First-principles data

| Formula | Space group | Case | Theory | Remark | Result | observed |
|---|---|---|---|---|---|---|
| zirconium titanium vanadium nitride (Zr2Ti2VN5) | No. 44 | (010) slab, film 4.4 angstroms in thickness | PBEsol | - | surface energy γ 1.42 J m-2 | - |
| Mg-Cu compound Mg2Cu | No. 70 | - | EAM (force field) | doubtful: it relaxed to a cell whose proportions differ from the given one's by over 8% | volume per atom 19.6 Å3/atom | volume = 18.22 Å³/atom (diffraction) |
| Pt-Pd-Zn compound PtPdZn2 | No. 63 | (001) slab, film 6.1 angstroms in thickness | PET-OMAD-S (machine-learned potential) | - | surface energy γ 1.55 J m-2 | - |
| AlTaO4 (aluminum orthotantalate) | No. 12 | (100) slab, film 5.8 angstroms in thickness | LDA | - | ionization energy 7.88 eV | - |
| titanium tin platinum selenide (TiSnPtSe6) | No. 8 | - | PET-OMat-S+D3(BJ) (machine-learned potential) | - | bulk elastic modulus 45 GPa | - |
| hexagonal indium mononitride | - | (11-20) slab, film 10.6 angstroms in thickness | PBEsol | - | calculated lowest direct bandgap 0.419 eV | bulk InN (wurtzite, P63mc): band gap = 0.7 eV (298 K, approximate) |
| 3C-metallic silver | - | neutral N interstitial (N_{i}), 27-atom simulation cell, with respect to the elemental phases | r²SCAN+D4 | doubtful: it includes the strain energy of another functional's geometry | formation energy E_f 2.86 eV | - |
| NbMoSe4 | Pmma | sheet, 1 layer | PBE+D3(BJ) | - | energy of cleavage 0.60 J m-2 | - |
| Li2ZnGe | F-43m | (110) surface, 4.3 Å film | MACE-MPA-0 (machine-learned potential) | - | surface energy γ 0.62 J m-2 | - |
| yttrium scandium nitride (YSc2N3) | No. 47 | - | PBE | - | formation enthalpy -1.79 eV atom⁻¹ | - |
| hexagonal perovskite rubidium nickel trichloride | - | neutral Rb vacancy defect (VRb), 30-atom simulation cell, with respect to the elemental phases | PBE | doubtful: it includes the strain energy of another functional's geometry | formation energy E_f 4.16 eV | - |
| SiGe | Amm2 | (010) surface, 13.9 Å film, hydrogen-capped | LDA | - | calculated lowest direct bandgap 0.782 eV | - |